Calculated properties

We ran HSE on MgCd3O4 (Cmmm, No. 65) and found that its calculated least direct gap is 1.33 eV and its calculated band gap with spin-orbit coupling is 1.32 eV.
We ran HSE on AlIrCl6 (C2, No. 5) and found that its calculated least direct gap is 3.80 eV, its calculated band gap with spin-orbit coupling is 3.72 eV and its calculated least direct gap with spin-orbit coupling is 3.74 eV.
We ran GW (G0W0 from r2SCAN) on ilmenite-type CdTiO3 and found that its calculated least direct gap is 4.96 eV, its quasiparticle weight at valence top is 0.75, its quasiparticle weight at conduction bottom is 0.76, its calculated band gap with spin-orbit coupling is 4.85 eV and its calculated least direct gap with spin-orbit coupling is 4.96 eV. Measurements on CdTiO3 (R-3) find a band gap of 4.0 eV (film, 151.04 nm, UV-Vis transmission) and a band gap of 4.03 eV (film, 174.85 nm, UV-Vis transmission).
We ran HSE on Sr3Al2N4 (Pnna, No. 52) and found that its calculated least direct gap is 3.08 eV and its calculated band gap with spin-orbit coupling is 3.01 eV.
When K2SnTe3O12 (R-3m, No. 166) is calculated with HSE, the calculated least direct gap is 3.08 eV, the calculated band gap with spin-orbit coupling is 2.88 eV and the calculated least direct gap with spin-orbit coupling is 3.09 eV.
When alpha-Pb3V2O8 is calculated with HSE, the calculated least direct gap is 4.08 eV, the calculated band gap with spin-orbit coupling is 3.89 eV and the calculated least direct gap with spin-orbit coupling is 3.94 eV.
We ran r²SCAN on AgCO2N3 (Pbcm, No. 57) and found that its calculated least direct gap is 2.79 eV.
When Rb2BrCl (R-3m) is calculated with r2SCAN+rVV10, the calculated least direct gap is 5.01 eV.
When Ca5Co2N6 (C2/c, No. 15) is calculated with HSE, the calculated least direct gap is 1.73 eV.
When C14H15N3O4S (P-1, No. 2) is calculated with HSE, the calculated least direct gap is 2.79 eV and the calculated band gap with spin-orbit coupling is 2.79 eV.
When AlCl4 (P-1) is calculated with HSE, the calculated least direct gap is 4.55 eV and the calculated band gap with spin-orbit coupling is 4.49 eV.
When CuAsF6 (C2/m) is calculated with HSE, the calculated least direct gap is 1.32 eV, the calculated band gap with spin-orbit coupling is 1.29 eV and the calculated least direct gap with spin-orbit coupling is 1.29 eV.